Simulation summary

[MACE-MPA-0 (machine-learned potential)] Y2InTaO7 (space group Ama2): volume = 13.4 Å³/atom
[r2SCAN+rVV10] Cd3ZnS3Te (space group Pm, #6): volume = 25.7 Å³/atom
[DFT (LDA)] Hf2Ge (space group I4/mcm, #140), +1% strain applied along the [110] axis: volume = 18.5 Å³/atom
[DFT-PBEsol] BaAl2Se2Te2 (space group Cccm, #66): volume = 31.3 Å³/atom
[DFT (LDA)] CsIrS2 (space group R3m, #160): volume = 21.2 Å³/atom
[MACE-MPA-0 (machine-learned potential)] manganese aluminum boride MAB phase (space group Cmmm, #65): volume = 9.0 Å³/atom; vs experiment: volume 9.35 Å³/atom (diffraction)
[DFT-PBEsol] LaPd2Au (space group P4/mmm, #123): volume = 18.8 Å³/atom
[rev-vdW-DF2] RbKAuSb (space group P21/m, #11): volume = 35.1 Å³/atom
[PET-MAD-S 1.6 (machine-learned potential)] ZnGa2STe2Se (space group P1, #1), (100) in-plane biaxial strain of -1.6%: volume = 26.2 Å³/atom
[DFT (r2SCAN)] CuAg3O2 (space group C2/m, #12): volume = 14.8 Å³/atom
[hybrid DFT (HSE06)] SrCaSn (space group Pnma, #62): volume = 35.3 Å³/atom; vs experiment: volume 35.12 Å³/atom (diffraction)
[DFT-PBEsol] AgPbSeF (space group P4/nmm, #129), (001) in-plane biaxial strain of -0.5%: volume = 19.5 Å³/atom